DFT results

* TaP [#109]: r2SCAN+SOC volume 15.7 Å³/atom
* ordered Ba0.5Sr0.5In2S2Se2 [#21], at 4 gigapascals: HSE12 calculated band gap 3.45 eV
* TiAuZnAl [#47], in the unit cell of TiAuZnGa: GGA-PBEsol (remark: without LO-TO splitting) top optical phonon 343 cm-1
* VMo [#129]: MACE-MPA-0 (machine-learned potential) energy of formation -0.09 eV/atom
* K3NbO4 [#139]: r2SCAN meta-GGA (remark: without LO-TO splitting) top optical phonon 771 cm-1
* scheelite-type LuVO4, (110) plane strained biaxially by +1.2%: HSE06 hybrid DFT calculated smallest direct gap 4.114 eV; vs measured: unstrained LuVO4 (I41/amd): band gap = 3.8 eV (single crystal)
* HfNi5Al4 [#123]: GGA-PBEsol phonon-limited resistivity at 300 K 12.2 μΩ cm
* AgAlO2 [#194], [11-20]–[0001] shear strain: +1.12%: DSH calculated band gap 3.34 eV; vs measured: unstrained AgAlO2 (Pna21): band gap = 2.83 eV
* W4Si3Ge5 [Imm2]: BLYP (remark: doubtful: it includes the strain energy of another functional's geometry) energy of mixing from WSi2 and WGe2 in the I4/mmm structure 27.40 meV/atom
* NaH2N [#113], (001) plane strained biaxially by -1.5%: HSE06+D3 calculated smallest direct gap 4.096 eV, energy relative to the unstrained cell 0.890 meV/atom, mean in-plane stress, positive in tension -0.853 GPa
* CaMg3H4N4 [P2]: PET-OMat-S (machine-learned potential) volume 10.8 Å³/atom
* Ir2InPb [#123], in the unit cell of Ir2InGa: HSE06 hybrid DFT lowest optical phonon at the zone centre (negative if imaginary) 99.37 cm⁻¹
* TaCo2Al [#123]: DFT-LDA energy of formation -0.46 eV/atom
* TiWRu4Al2 [#123]: optB88-vdW volume 14.2 Å³/atom
* ZrS2 [#166]: r2SCAN+rVV10 calculated smallest direct gap 1.889 eV
* Mg2LiCuV2O8 [#38]: GGA-PBEsol transverse speed of sound in a polycrystal 3.743 km/s, elastic Debye temperature 563.2 K
* CsLaZnTe3 [#63]: GGA-PBEsol highest zone-centre vibration of the computed cell 181.5 cm⁻¹
* tetragonal YC2, (001) plane strained biaxially by -2%: SOGGA lowest optical phonon at the zone centre (negative if imaginary) 383.6 cm⁻¹
* LiCu2BiS4 [#121], (001) plane strained biaxially by -0.75%: HSE06 hybrid DFT energy relative to the unstrained cell 0.432 meV/atom, mean in-plane stress, positive in tension -0.427 GPa
* AgCu2AsS4 [#121]: HSE06 hybrid DFT calculated band gap 1.45 eV
* BeZn3SSe3 [P3m1]: r2SCAN+D4 mean electron mass 0.19 m_e
* HfZrTiTe6 [#156]: vdW-DF3-opt2 volume 28.7 Å³/atom
* GaAlBAs3 [#156], (0001) plane strained biaxially by +1.5%: r2SCAN meta-GGA energy relative to the unstrained cell 4.964 meV/atom, mean in-plane stress, positive in tension 2.615 GPa
* CsNaLiP [#160]: PET-OMAD-S+D3(BJ) (machine-learned potential) elastic constant C11 46.01 GPa, elastic constant C12 6.43 GPa, elastic constant C13 5.47 GPa, elastic constant C33 29.56 GPa, elastic constant C44 -1.38 GPa
* CaAgZn2 [#160]: r2SCAN meta-GGA density of states within about 0.2 eV of the Fermi level 0.443 states/eV per atom, mean Fermi velocity 7.775 10⁵ m/s, Drude plasma energy (mean over directions) 6.579 eV, Drude plasma energy (in the basal plane) 7.416 eV, Drude plasma energy (along c) 4.459 eV, resistivity times mean free path, ρλ (mean over directions) 10.79 10⁻¹⁶ Ω m²
* TiNbP2 [#164], in the unit cell of TiWP2: HISS lowest optical phonon at the zone centre (negative if imaginary) 240.6 cm⁻¹
* Y2Cu2Sn [P2/m]: HISS volume 21.5 Å³/atom
* VGeO4 [#82], -2% uniaxial strain parallel to [001]: HSE06 hybrid DFT lowest optical phonon at the zone centre (negative if imaginary) 130.4 cm⁻¹
* LiNbIrIn [F-43m]: mBJ calculated smallest direct gap 1.150 eV
* BeZnGe2As4 [#82], +1% uniaxial strain parallel to [110]: WC volume 21.2 Å³/atom
* ScNbAl4 [#216]: DFT-LDA calculated band gap 0.00 eV
* chalcopyrite-type CuPN2, +1.6% uniaxial strain parallel to [001]: PET-OMat-S (machine-learned potential) mean lattice thermal conductivity at 300 K 11.24 W/(m K), lattice thermal conductivity across the c axis at 300 K 9.551 W/(m K), lattice thermal conductivity along the c axis at 300 K 14.62 W/(m K), mean lattice thermal conductivity at 300 K with a single isotope of each element 11.28 W/(m K)